{"compound": "zinc silicon nitride", "space_group": "P3m1, no. 156", "system": "external pressure of 3 GPa", "method": "GW (G0W0 from PBE)", "computed Eg [eV]": 1.86}
{"compound": "Cs4RhCuC4", "space_group": "P-3m1", "system": "+4.5% biaxial strain in the (11-20) plane", "method": "HSE03", "computed Eg [eV]": 1.31}
{"compound": "Pb2ZrTiO6", "space_group": "P4/mmm", "method": "PBE0", "computed Eg [eV]": 3.58}
{"compound": "4H-zinc sulfide", "system": "(0001) in-plane biaxial strain of -0.75%", "method": "DFT-LDA", "computed Eg [eV]": 2.10, "measured": "unstrained ZnS (4H, P63mc): band gap 3.85 eV"}
{"compound": "ordered Sn0.5Si0.5O2", "space_group": "P2, no. 3", "system": "-3% [010] uniaxial strain", "method": "DFT (PBE)", "computed Eg [eV]": 2.18}
{"compound": "Pb4MgSe3Te2", "space_group": "Cm, no. 8", "system": "applied [100]–[010] shear of +0.75%", "method": "DFT-LDA", "computed Eg [eV]": 0.77}
{"compound": "ordered Hg0.5Zn0.5S0.75Se0.25", "space_group": "P3m1, no. 156", "method": "HSE06 hybrid DFT", "computed Eg [eV]": 1.22}
{"compound": "bismuth telluride", "space_group": "R-3m, no. 166", "system": "(0001) in-plane biaxial strain of +2%", "method": "PBE+D3(BJ)", "remark": "doubtful: the gap is so narrow that the bands may be crossed or inverted", "computed Eg [eV]": 0.13, "measured": "unstrained Bi2Te3 (trigonal, R-3m): band gap 0.13 eV"}
{"compound": "ordered Mo0.5W0.5O3", "space_group": "P4mm, no. 99", "method": "HSE06@PBE", "computed Eg [eV]": 1.81}
{"compound": "BaBeS4", "space_group": "P21/c", "method": "HSE06@PBE", "computed Eg [eV]": 1.65}
{"compound": "ordered W0.5Mo0.5VO5", "space_group": "P-4, no. 81", "method": "LDA+U", "computed Eg [eV]": 1.45}
{"compound": "PtLaSb", "space_group": "F-43m, no. 216", "system": "cell parameters taken from HoPtSb", "method": "WC", "computed Eg [eV]": 0.86}
{"compound": "SbBN2", "space_group": "C2/m, no. 12", "method": "rVV10", "computed Eg [eV]": 0.16}
{"compound": "ordered ScIn0.5Ga0.5O3", "space_group": "R3, no. 146", "system": "(0001) in-plane biaxial strain of +1.5%", "method": "HSE06 hybrid DFT", "computed Eg [eV]": 4.72}
{"compound": "alpha-potassium carbonate", "space_group": "P63/mmc, no. 194", "system": "-3% [0001] uniaxial strain", "method": "DFT (PBE)", "computed Eg [eV]": 3.43}
{"compound": "alpha-gallium phosphate", "space_group": "P3121, no. 152", "system": "(0001) in-plane biaxial strain of -1.2%", "method": "HSE06@PBE", "computed Eg [eV]": 6.35, "measured": "unstrained GaPO4 (P3121): band gap 7.1 eV"}
{"compound": "cadmium telluride", "system": "(001) in-plane biaxial strain of -2.4%", "method": "B3LYP", "computed Eg [eV]": 1.52, "measured": "unstrained CdTe (F-43m): band gap 1.5 eV (bulk)"}
{"compound": "CoSBr", "space_group": "Pmmn, no. 59", "method": "DFT-LDA", "computed Eg [eV]": 0.00}
{"compound": "wurtzite aluminum antimonide", "method": "PBE0@PBE", "computed Eg [eV]": 2.21, "measured": "AlSb (F-43m): band gap 1.65 eV (indirect)"}
{"compound": "ordered Hf0.5Zr0.5S2", "space_group": "I41/a, no. 88", "method": "HSE06@PBE", "computed Eg [eV]": 2.02}
{"compound": "rutile (titanium dioxide)", "system": "under biaxial strain of +1% in the (001) plane, other dimensions fixed", "method": "DFT (PBEsol)", "computed Eg [eV]": 1.87, "measured": "unstrained TiO2 (rutile, P42/mnm): band gap 3.0 eV"}
{"compound": "NbPb2LaO6", "space_group": "Amm2, no. 38", "method": "HSE06@PBE", "computed Eg [eV]": 3.95}
{"compound": "CdHgTe2", "space_group": "P-4m2", "method": "WC", "computed Eg [eV]": 0.00}
{"compound": "Ge2SnSiO8", "space_group": "P1", "method": "HSE06@PBE", "computed Eg [eV]": 5.17}